Calculated properties

* La<sub>3</sub>BiFe<sub>4</sub>O<sub>12</sub> (Pm): r2SCAN linear response, mean field mean-field T_N from linear-response exchange constants 872 K
* Mn<sub>5</sub>SiC<sub>2</sub> (Cmcm): r²SCAN magnetization M 1.57 μ_B/atom
* La<sub>2</sub>Hf<sub>2</sub>Ta<sub>2</sub>N<sub>5</sub> (R-3m): r²SCAN calculated density 11.49 g cm⁻³, crystal binding energy relative to isolated atoms 6.79 eV per atom, total DOS at the Fermi energy 0.429 per eV per atom
* CoF3 (I41/a): a study of an altermagnet's splitting in HSE06 (with r2SCAN+U's k-mesh correction) mean altermagnetic spin-splitting energy calculated with the HSE06 hybrid functional 0.054 eV
* Sr<sub>2</sub>ICl<sub>3</sub> (P3m1): HSE06+D3 magnetization M 0.00 μ_B/atom
* NaLaCo<sub>2</sub>O<sub>6</sub> (P2<sub>1</sub>): r²SCAN maximum local magnetic moment 2.32 μB, volume magnetization μ<sub>0M</sub> 0.62 T, absolute value of the spin polarization at E<sub>F</sub> 8 %, FM stabilisation energy against the most favourable competing order 46 meV per magnetic atom
* LiBa<sub>2</sub>IrGe<sub>2</sub> (P2<sub>1</sub>): GGA-PBE calculated density 6.22 g cm⁻³, crystal binding energy relative to isolated atoms 3.86 eV per atom, total DOS at the Fermi energy 0.35 per eV per atom
* Ge<sub>4</sub>P<sub>3</sub>H<sub>7</sub> (R3): HSE calculated smallest direct gap 4.13 eV
* Mg<sub>2</sub>MnBN<sub>3</sub> (P4/mmm): r²SCAN atomic volume 10.7 Å3/atom
* KCrO2 (P63/mmc): r2SCAN+rVV10 calculated density 4.34 g cm⁻³, crystal binding energy relative to isolated atoms 4.80 eV per atom
* Ti2Nb2AlC3 (P63/mmc): r²SCAN atomic volume 12.6 Å3/atom
* NiF<sub>3</sub> (R-3): HSE atomic volume 11.2 Å3/atom
* B<sub>4</sub>O<sub>5</sub>S (C2): GGA-PBE calculated smallest direct gap 5.33 eV
* Tl<sub>3</sub>NbTe<sub>4</sub> (I-43m): HSE calculated smallest direct gap 2.06 eV, calculated density 6.83 g cm⁻³, energy above the lowest-energy combination of other phases 19 meV atom⁻¹
* Ag<sub>3</sub>BiS<sub>3</sub> (R3c): r2SCAN with spin-orbit coupling valley splitting at the valence band maximum (r2SCAN) 0.000 meV
* Ba5Mo2Tc2O15 (P63/mmc): r2SCAN+U formation energy -2.62 eV per atom
* CuS<sub>2</sub> (Pnma): r²SCAN atomic volume 18.9 Å3/atom; vs experimental value: CuS2 (P21): volume 15.50 Å³/atom (293 K, diffraction)
* TaI<sub>2</sub>Cl<sub>2</sub> (Immm): r2SCAN+rVV10 atomic volume 30.1 Å3/atom
* NaMnO<sub>2</sub> (I-42d): r²SCAN atomic volume 11.9 Å3/atom; vs experimental value: NaMnO2 (C2/m): volume 10.70 Å³/atom (diffraction)
* Co<sub>2</sub>AsO<sub>6</sub> (C2/m), metal: Li, role: cathode: r²SCAN average discharge voltage to a 1.5 V cutoff vs. Li metal 2.08 V, gravimetric Li capacity (1.5 V lower cut-off) 1114 mAh/g, volumetric change when discharged against lithium to a 1.5 V cut-off 91 %
* SrPS<sub>3</sub> (P2<sub>1</sub>/c): HSE calculated band gap 4.27 eV
* Ti<sub>4</sub>RuB<sub>2</sub>As (I4/mcm): the RPA on formation and cohesion (on PBEsol's orbitals) RPA cohesive energy 5.60 eV per atom
* AuCd-type MoPt: r²SCAN G-modulus 150 GPa, elastic modulus 385 GPa
* Li<sub>2</sub>Ti<sub>2</sub>WOF<sub>14</sub> (I4<sub>1</sub>/a): r2SCAN+rVV10, harmonic softest optical mode frequency at the Γ point (r2SCAN, negative for an unstable mode) 42 1/cm, largest vibrational wavenumber at the Brillouin-zone centre (r2SCAN, LO shift omitted) 1010 1/cm, lowest cell-doubling phonon frequency (r2SCAN, negative if imaginary) 19 1/cm, frequency of the most unstable phonon mode from r2SCAN (negative, or 0 if all modes are stable) 0 1/cm, highest lattice vibrational frequency from the r2SCAN meta-GGA 1029 1/cm, first moment of the normalized r2SCAN phonon density of states 329 1/cm
* KPtAs (P213): r2SCAN+rVV10 calculated density 6.97 g cm⁻³, crystal binding energy relative to isolated atoms 3.98 eV per atom, total DOS at the Fermi energy 0.192 per eV per atom
* corundum-type Lu<sub>2</sub>S<sub>3</sub>: HSE calculated band gap 3.49 eV; vs experimental value: band gap 3.44 eV (295 K, optical absorption edge)
* cubic CsFeO<sub>2</sub>: r2SCAN linear response, Monte Carlo T_N (linear response) 1187 K
* V<sub>2</sub>IBr<sub>3</sub> (Pc): r²SCAN formation energy -1.08 eV per atom
* Sr4Cu2Fe2O9 (P4/mmm): r2SCAN+rVV10 formation energy -2.18 eV per atom
* BaMg<sub>2</sub>P<sub>2</sub> (Pnma): r2SCAN+rVV10 formation energy -1.11 eV per atom
* Sr<sub>8</sub>Ni<sub>8</sub>O<sub>23</sub> (Pm): r2SCAN+U maximum local magnetic moment 0.75 μB, volume magnetization μ<sub>0M</sub> 0.00 T, FM stabilisation energy against the most favourable competing order -28 meV per magnetic atom
* CsGa2Cl7 (C2): GGA-PBE atomic volume 45.8 Å3/atom